First-principles data

compound  symmetry  case  observed  method  remark  result
silica  P1  niobium replacing silicon (site 2 of 4), 25% Nb substitution  -  DD-RSH-CAM  doubtful: differences from other cells or methods may come from unequal k-meshes, smearings or other settings  largest single-site spin moment (m_max) 0.480 μB
Au₂AgCsSe₂  C2/m  -  -  LC-ωPBE  -  calculated maximum gap around the Fermi energy 6.667 eV; calculated energy gap between occupied and unoccupied states 6.667 eV
VGeO₄  I4₁md  -  -  hybrid DFT (HSE06)  -  onset energy of strong light absorption (abs. coeff. 10/μm) 4.424 eV; reflectivity at 589 nm 15.78 %; optical constant n at 589 nm 2.318; k at 589 nm 0.000; optical constant n at 193 nm 1.933; k at 193 nm 1.128
ilmenite-type zinc metatitanate  -  cobalt replacing zinc, 1 of 8 replaced  -  PBEsol+SOC  -  total spin moment per cell 2.995 μB; largest single-site spin moment (m_max) 2.516 μB; maximum absolute m_orb over all atomic sites 0.155 μB
CuAsSe  Pnma  (100) surface, 5.8-Å-thick slab  -  hybrid DFT (HSE06)  doubtful  conduction band minimum below the vacuum level 4.54 eV
Pd13Tl9  P-3m1  neutral Pd vacancy (site 4 of 4), 44-atom cell, Tl-rich  -  DFT (LDA)  doubtful: it includes the strain energy of another functional's geometry  defect formation enthalpy ΔHf 0.34 eV
Fr2Na3LiP2  Pm  -  -  DFT (PBEsol)  -  polycrystalline shear modulus in the Voigt-Reuss-Hill approximation 7.25 GPa; Young's modulus (Voigt–Reuss–Hill average) 19.01 GPa; ω_max(Γ) of the simulation cell 298.6 cm^-1; mixing enthalpy with respect to Pmmn FrNa₂P and Pmmn FrLi₂P 28.30 meV/atom; VRH Poisson's ratio 0.311; polycrystalline longitudinal sound velocity 2.563 km/s
PtPdCo₄Ni₂  Pm  -  -  HSE12s  doubtful: it includes the strain energy of another functional's geometry  mixing enthalpy with respect to P3m1 NiCo₂Pd and P3m1 NiCo₂Pt -59.7 meV/atom
Ni₂Ti₁₃  P1̄  (110) surface, 8.3-Å-thick slab  -  hybrid DFT (HSE06)  doubtful: it includes the strain energy of another functional's geometry  E_surf 2.25 J/m2
Ge₂SSe  Pmc2₁  2D sheet, 3-layer  bulk Ge2SSe (alloy, Pnma): band gap = 1.38 eV (polarised absorption and photoreflectance)  PBE0@PBE  -  calculated Eg 1.99 eV
LaRh2Si2N  I4/mmm  O substituting for N, 1 in 5  -  DFT (PBEsol)  -  substitutional energy -1.92 eV
GeSi₄  I4₁/amd  -  Si0.8Ge0.2 (alloy, amorphous): optical gap = 1.62 eV (film, hydrogenated (a-Si1-xGex:H), glow discharge)  LAK  -  calculated Eg 1.03 eV
IrWHf₂O₈  Cmm2  (100) surface, 10.2-Å-thick slab  -  HISS  doubtful: it includes the strain energy of another functional's geometry  E_surf 2.07 J/m2
AgPt₄  R3̄m  neutral platinum vacancy defect (next to 3 Ag and 9 Pt), Ag-rich case, periodic cell with 35 atoms  -  hybrid DFT (HSE06)  doubtful: it includes the strain energy of another functional's geometry  defect formation enthalpy ΔHf 1.27 eV
TaHf₂Se₆  -  neutral antisite hafnium on the tantalum sublattice in a sheet, 36-site supercell  -  DFT (PBEsol)  -  vacuum work function 5.03 eV
In₄Zn₂Se₅S₃  Pm  -  -  MACE-MPA-0+D3(BJ) (machine-learned potential)  -  polycrystalline shear modulus in the Voigt-Reuss-Hill approximation 8.49 GPa; Young's modulus (Voigt–Reuss–Hill average) 23.45 GPa; ω_max(Γ) of the simulation cell 337.7 cm^-1; mixing enthalpy with respect to R3m ZnIn₂S₄ and R3m ZnIn₂Se₄ 5.107 meV/atom; VRH Poisson's ratio 0.380